{"formula": "C6FI2N3O6", "sg": "C2", "xc": "rVV10", "average first-shell bond length around the F site [Å]": 1.330}
{"formula": "Ni2Se3S", "sg": "C2/m", "case": "C2/m order with 29% unlike pairs", "xc": "BEEF-vdW", "density of states N(E) averaged over approximately E_F ± 0.4 eV [states/eV per atom]": 0.488}
{"formula": "CuZn5Ga4", "sg": "R-3m", "xc": "DFT (r2SCAN)", "computed energy band gap [eV]": 0.00}
{"formula": "MoIr8", "sg": "I4/mmm", "xc": "DFT-PBEsol", "ΔE_f [eV/atom]": -0.15}
{"formula": "TaS2", "case": "sheet", "xc": "MS2", "vacuum work function [eV]": 5.15}
{"formula": "V4InAlC2", "sg": "P-6m2", "case": "at 6 GPa", "xc": "DFT (r2SCAN)", "density of states N(E) averaged over approximately E_F ± 0.2 eV [states/eV per atom]": 0.592}
{"formula": "NbSnS2Se2", "sg": "P-3m1", "case": "+0.5% biaxial strain in the (0001) plane", "xc": "rev-vdW-DF2", "volume [Å3/atom]": 22.4}
{"formula": "HfZrTi2S4Se4", "sg": "C2/m", "case": "at 1 GPa", "xc": "r2SCAN+D3(BJ)", "computed energy band gap [eV]": 0.00}
{"formula": "Nb3VO10", "sg": "Pm", "xc": "DFT-PBEsol", "volume [Å3/atom]": 13.4}
{"formula": "PbSnTe2", "sg": "P-1", "case": "P-1 order", "xc": "N12", "remark": "doubtful: it includes the strain energy of another functional's geometry", "relative energy vs. Amm2 ordering [meV/atom]": 1.094}
{"formula": "Cd3ZnS4", "sg": "P-43m", "xc": "DFT-PBEsol", "remark": "without LO-TO splitting", "ω_max(Γ) [1/cm]": 298}
{"formula": "MoCo3Si4", "sg": "R3", "xc": "GFN1-xTB (tight binding)", "lowest ω_opt(Γ) (< 0 if imaginary) [1/cm]": 81.52}
{"formula": "CuInBr4", "sg": "I-4", "xc": "DFT (r2SCAN)", "ΔE_f [eV/atom]": -0.90}
{"formula": "Pb4Ga4GeS12", "sg": "P-421c", "case": "+1.2% biaxial strain in the (001) plane", "expt.": "unstrained Pb4Ga4GeS12 (P-421c): band gap 2.35 eV (optical spectrum)", "xc": "TASK", "computed energy band gap [eV]": 3.56}
{"formula": "KNaLiNiO2", "sg": "I-4m2", "xc": "DFT-PBEsol", "lowest ω_opt(Γ) (< 0 if imaginary) [1/cm]": -109.2}
{"formula": "Hf4ZrN4", "sg": "I4/m", "case": "-1.5% biaxial strain in the (001) plane", "xc": "DFT (r2SCAN)", "unit-cell parameter a [Å]": 7.093, "c-axis lattice parameter [Å]": 4.574, "mass per unit volume [g cm⁻³]": 12.43, "mean NN distance [Å]": 2.193, "shortest bond length from Hf to its first coordination sphere [Å]": 2.182, "maximum distance from Hf to its first-shell neighbors [Å]": 2.287}